crystal  space group  method  bulk modulus [GPa]  lab value
ilmenite cadmium metatitanate  -  r²SCAN  171  CdTiO3 (phase not stated): bulk modulus = 214 GPa
CdInAlO₄  No. 63  r²SCAN  161  -
Ca2SiS4  Pnma  r²SCAN  46  -
BaPtIn₆  No. 123  r²SCAN+rVV10  62  -
Nb2Cr2C3  R-3m  r²SCAN+rVV10  194  -
TlSr₇Mg₁₆O₂₄  No. 69  r²SCAN  121  -
LiSc₁₆Co₂₄Ir₇  No. 12  r²SCAN  148  -
ZnH₂C₄O₄  No. 15  r²SCAN  16  -
cubic perovskite barium lead oxide  -  r²SCAN+rVV10  126  -
inverse spinel diiron nickel tetraoxide  No. 74  r²SCAN+U  198  NiFe2O4 (Fd-3m): bulk modulus = 198.2 GPa (single crystal, from measured single-crystal elastic constants)
PtSnSb  No. 10  r²SCAN  102  -
kappa-phase Hf₉W₄Ni  -  r²SCAN  154  -